{"formula": "orthorhombic zirconium ruthenium phosphide", "case": "-0.5% axial strain in the [001] direction", "xc": "PBEsol", "volume per atom [Å^3/atom]": 14.9}
{"formula": "Co3Pt2Cu3", "sg": "P4mm", "xc": "PBEsol", "volume per atom [Å^3/atom]": 12.1}
{"formula": "MgBi2TiO6", "sg": "R-3, rhombohedral", "xc": "revPBE", "volume per atom [Å^3/atom]": 13.1}
{"formula": "InBNSb", "sg": "R3m, rhombohedral", "case": "-0.75% axial strain in the [11-20] direction", "xc": "PBEsol", "volume per atom [Å^3/atom]": 17.0}
{"formula": "SbB2N3", "sg": "Fmm2, orthorhombic", "xc": "rev-vdW-DF2", "volume per atom [Å^3/atom]": 11.2}
{"formula": "AlB3N2P2", "sg": "Amm2", "xc": "PBEsol", "volume per atom [Å^3/atom]": 10.2}
{"formula": "Co2Ni3Cu2", "sg": "Cm", "case": "+1.6% uniaxial strain along [001]", "xc": "PBEsol", "volume per atom [Å^3/atom]": 10.7}
{"formula": "gallium antimonide", "sg": "I-4m2, tetragonal", "case": "under 0.5 GPa pressure", "xc": "optB88-vdW", "volume per atom [Å^3/atom]": 25.1}
{"formula": "SrPbTi2O6", "sg": "Pmm2, orthorhombic", "case": "under 8 GPa pressure", "xc": "PBE", "volume per atom [Å^3/atom]": 11.9}
{"formula": "TaWN2", "sg": "P-6m2", "case": "-2.25% biaxial strain in the (10-10) plane", "xc": "PBEsol", "volume per atom [Å^3/atom]": 10.1}
{"formula": "In2GaAlO6", "sg": "Cm, monoclinic", "xc": "PET-OMAD-S+D3(BJ) (machine-learned potential)", "volume per atom [Å^3/atom]": 11.4}
{"formula": "ZrNbN2", "sg": "P4/mmm", "case": "-3.6% biaxial strain in the (110) plane", "xc": "r2SCAN", "volume per atom [Å^3/atom]": 10.8}
{"formula": "PrN2", "sg": "Fm-3m", "case": "at 6 GPa", "xc": "PBEsol", "volume per atom [Å^3/atom]": 14.9}
{"formula": "ZrTa7Si8", "sg": "Pmmm, orthorhombic", "xc": "PBEsol", "volume per atom [Å^3/atom]": 15.7}
{"formula": "δ-titanium nitride", "case": "ε_biax = -1.5% in the (001) plane", "xc": "GFN1-xTB (tight binding)", "volume per atom [Å^3/atom]": 9.0, "measured": "unstrained TiN (Fm-3m): volume 9.49 Å³/atom (diffraction)"}
{"formula": "sodium magnesium fluoride", "sg": "Pm-3m, cubic", "xc": "r2SCAN+D3(BJ)-ATM", "volume per atom [Å^3/atom]": 11.6, "measured": "NaMgF3 (Pnma): volume 11.23 Å³/atom (225 K, diffraction)"}